First-principles data

crystal, space group, case, functional, calculated band gap [eV], lab value
ordered SnSe0.25S0.75, "Pm, no. 6", -, evGW0@r2SCAN, 0.56, "SnSe0.25S0.75 (alloy, orthorhombic, Pnma): smallest direct gap 1.2 eV (film, UV-Vis transmission)"
SrNb6O16, "Amm2, no. 38", -, HSE, 3.22, -
B3 beryllium selenide, -, -, HSE, 3.49, band gap 4.2 eV
TiNiGe half-Heusler, -, "ε_[111] = +2.4%, uniaxial", r²SCAN, 0.67, -
Ba2SeH2, "I4/mmm, no. 139", -, HSE, 2.98, -
Sn6H18F2N2Pd, "C2/m, no. 12", -, GW (G0W0 from PBE), 3.83, -
ordered Ga0.75Al0.25Se0.625S0.375, "P3m1, no. 156", external pressure of 2 GPa, evGW0@r2SCAN, 1.76, -
C28F14O6, "P21/c, no. 14", -, HSEsol, 1.63, -